Computed values

According to MACE-MPA-0 (machine-learned potential), Ge₃SiTi₄ (space group Cm, #8) has a B0 of 106 GPa.
According to PET-OMat-S (machine-learned potential), Ag₃Sn₂Zn₃ (space group Pmm2, #25) has a B0 of 59 GPa.
At the PET-OMat-S (machine-learned potential) level, Sb₂YbZn₂ (space group P3̄m1, #164) (cell parameters taken from YbMg₂Sb₂) (remark: doubtful: it relaxed to a cell whose proportions differ from the given one's by over 8%) shows a B0 of 37 GPa.
According to PET-MAD-S 1.6 (machine-learned potential), AsNb₈P₇ (space group C2, #5) has a B0 of 168 GPa.
As measured, NZr (Fm-3m) has a bulk modulus of 248 GPa. At the MACE-MPA-0 (machine-learned potential) level, cubic NZr shows a B0 of 250 GPa.
At the PBEsol level, ScPO4 (space group I-4) shows a B0 of 58 GPa.
According to r²SCAN, GePt₂SiTi₂ (space group P4̄m2, #115) has a B0 of 173 GPa.
At the MACE-MPA-0 (machine-learned potential) level, Pt₂ScTi (space group Amm2, #38) shows a B0 of 147 GPa.
According to GFN1-xTB (tight binding), Ge₇Sn (space group P4̄3m, #215) has a B0 of 69 GPa.
When HfN (Fm-3m) is measured, the bulk modulus is 260 GPa. At the revTPSS level, rock-salt HfN (space group Fm-3m) shows a B0 of 285 GPa.
According to PET-OMat-S (machine-learned potential), Mn3RhN (space group Pm-3m) has a B0 of 147 GPa.
According to MACE-MPA-0 (machine-learned potential), HfO₈Ta₂Zr (space group Pm, #6) has a B0 of 185 GPa.
According to SevenNet-0 (machine-learned potential), AgNiSn₂ (space group P3̄m1, #164) has a B0 of 85 GPa.
According to LDA, D03 AlCu₃ (space group Fm3̄m, #225) has a B0 of 164 GPa.
At the PET-OMat-S (machine-learned potential) level, HfN₄Sn₂ (space group Pm, #6) shows a B0 of 91 GPa.
According to PET-OMat-S (machine-learned potential), C₅Cr₄Hf (space group R3̄m, #166) has a B0 of 230 GPa.
At the SevenNet-0 (machine-learned potential) level, CaO₆SnTi₂ (space group Fm3̄m, #225) shows a B0 of 174 GPa.
Experiment gives Fe (Im-3m) a bulk modulus of 170 GPa (α). According to PBEsol, alpha-Fe has a B0 of 223 GPa.
According to PET-OMat-S (machine-learned potential), Al₂CuNi (space group R3m, #160) has a B0 of 119 GPa.
At the LDA level, C₂CrTi (space group P4/mmm, #123) (remark: not the ground state; doubtful) shows a B0 of 320 GPa.
At the PET-OMat-S (machine-learned potential) level, PtPdNi2 (space group P4mm) shows a B0 of 199 GPa.
According to PBE, HfO₈W₃ (space group C2/m, #12) has a B0 of 259 GPa.
Experiment gives LaP (Fm-3m) a bulk modulus of 67 GPa. According to PBE+D4, rock-salt LaP has a B0 of 78 GPa.
At the PBEsol level, N₄Sc₃Ti (space group Pm3̄m, #221) shows a B0 of 234 GPa.